Calculated properties

Q: What does LDA give for WTaSe4 [P-6m2] ([11-20] axis strained uniaxially by -1%)?
A: The density of states within about 0.2 eV of the Fermi energy is 0.439 states/eV per atom.

Q: What does PBEsol give for Zn2MgS2Se [Imm2]?
A: The formation energy per atom is -0.94 eV/atom.

Q: What does Stillinger-Weber (force field) give for ordered ZnS0.75Te0.25 [P3m1] (remark: without LO-TO splitting)?
A: The highest phonon wavenumber at q = 0 (without LO–TO splitting) is 449 cm^-1.

Task: estimate the r²SCAN result for ordered Al0.5Ga0.5N [P3m1] (remark: without LO-TO splitting).
Answer: highest phonon wavenumber at q = 0 (without LO–TO splitting) 720 cm^-1

Task: estimate the r²SCAN result for Fe2SrP4O14 [P-1] (FM).
Answer: largest local magnetic moment (spin contribution) 3.989 μB

Task: estimate the PBEsol+D3 result for ordered Ga0.75Al0.25As [P-4m2].
Answer: V/N 22.8 Å^3/atom

Task: estimate the r²SCAN result for Cr2MnO5 [Cmcm].
Answer: total magnetic moment per atom 1.12 μB per atom

Task: estimate the LDA result for Cs2SnI6 [Fm-3m] (+2% uniaxial strain along [001], other dimensions held).
Answer: elastic strain energy 1.029 meV atom⁻¹ and axial stress under uniaxial loading (tensile positive) 0.420 GPa

Q: What does PET-OMat-S (machine-learned potential) give for CdSb2 [Pna2_1]?
A: The Voigt–Reuss–Hill shear modulus is 14.26 GPa, the modulus of elasticity (Hill average) is 36.94 GPa, the ν_H is 0.296, the longitudinal wave speed c_L in a polycrystal is 3.058 km s⁻¹, the shear sound speed (polycrystalline) is 1.647 km s⁻¹ and the θ_D^el is 163.6 K.

Q: What does MACE-MPA-0 (machine-learned potential) give for rutile GeO2 [P42/mnm]?
A: The bulk modulus is 204 GPa.
In experiments on it, the bulk modulus is 259 GPa (single crystal, ultrasonics).

Task: estimate the PBEsol result for 2H-InCuO2 ([0001] axis strained uniaxially by +2%).
Answer: average lateral strain -0.810 %

Q: What does MACE-MPA-0 (machine-learned potential) give for Zn2CuO3 [P6_3mc]?
A: The Voigt–Reuss–Hill shear modulus is 28.25 GPa, the modulus of elasticity (Hill average) is 78.89 GPa, the single-crystal elastic constant C11 is 172.9 GPa, the single-crystal elastic constant C12 is 118.4 GPa, the single-crystal elastic constant C13 is 95.32 GPa and the single-crystal elastic constant C33 is 176.5 GPa.

Task: estimate the RPBE+D3+SOC result for Al4Se3S [P3m1] (+0.8% biaxial strain in the (0001) plane).
Answer: calculated E_g (direct) 2.144 eV

Q: What does LDA give for NiCoGe2 [Pmc2_1]?
A: The a-axis lattice constant is 3.338 Å, the unit cell dimension b is 5.794 Å, the length of lattice vector c is 5.190 Å, the D_calc is 8.696 g/cm³, the avg. NN distance r_NN is 2.290 Å and the minimum first-shell distance around Co is 2.284 Å.

Task: estimate the SevenNet-l3i5 (machine-learned potential) result for Ag2TlAsO4 [I-42m].
Answer: formation energy per atom -0.77 eV/atom

Q: What does PET-OMat-S (machine-learned potential) give for Co2PdPt [Pmmm]?
A: The Voigt–Reuss–Hill shear modulus is 88.79 GPa, the modulus of elasticity (Hill average) is 222.2 GPa, the ν_H is 0.251, the longitudinal wave speed c_L in a polycrystal is 4.531 km s⁻¹, the shear sound speed (polycrystalline) is 2.611 km s⁻¹ and the θ_D^el is 363.7 K.

Task: estimate the r²SCAN+rVV10 result for VS2 [P-3m1] (biaxial ε_∥ = +3.6%, (0001) plane).
Answer: V/N 17.9 Å^3/atom

Q: What does PBEsol give for SnSi3O8 [Immm] (-3% biaxial strain in the (010) plane)?
A: The lowest Γ-point phonon frequency excluding acoustic modes (imaginary reported as negative) is 150.9 cm^-1, the mean high-frequency relative permittivity is 3.611 and the static refractive index n(0) averaged over directions is 1.900.

Q: What does PBE+U give for VInSi2O6 [C2/c]?
A: The total magnetic moment per atom is 0.20 μB per atom.

Task: estimate the LDA result for an isolated sheet of ZnO.
Answer: calculated E_g (direct) 3.180 eV

Q: What does LAK give for PbNi2BaSi [I4mm]?
A: The density of states within about 0.2 eV of the Fermi energy is 0.603 states/eV per atom.

Q: What does LDA give for CoV2ErH6 [Amm2] (remark: not the ground state)?
A: The formation energy per atom is -0.31 eV/atom.

Task: estimate the PBEsol result for zinc-blende CdS [F-43m] (-1.5% biaxial strain in the (110) plane).
Answer: D_calc 4.906 g/cm³, avg. NN distance r_NN 2.512 Å, minimum first-shell distance around Cd 2.512 Å, maximum first-shell bond length around cadmium 2.517 Å and perpendicular strain ε_⊥ along the (110) normal 1.587 %
When unstrained CdS (cubic, F-43m) is measured, the density is 4.83 g/cm³ (298 K).

Task: estimate the LDA result for Se [P3121] (+1.5% biaxial strain in the (0001) plane).
Answer: m_h* (harmonic average over directions) 0.193 m₀, elastic strain energy 1.136 meV atom⁻¹ and direction-averaged in-plane stress σ_ip (positive for tension) 0.604 GPa
Experiment gives unstrained Se (trigonal, P3121) a hole mass of 1.4 m_e (density-of-states).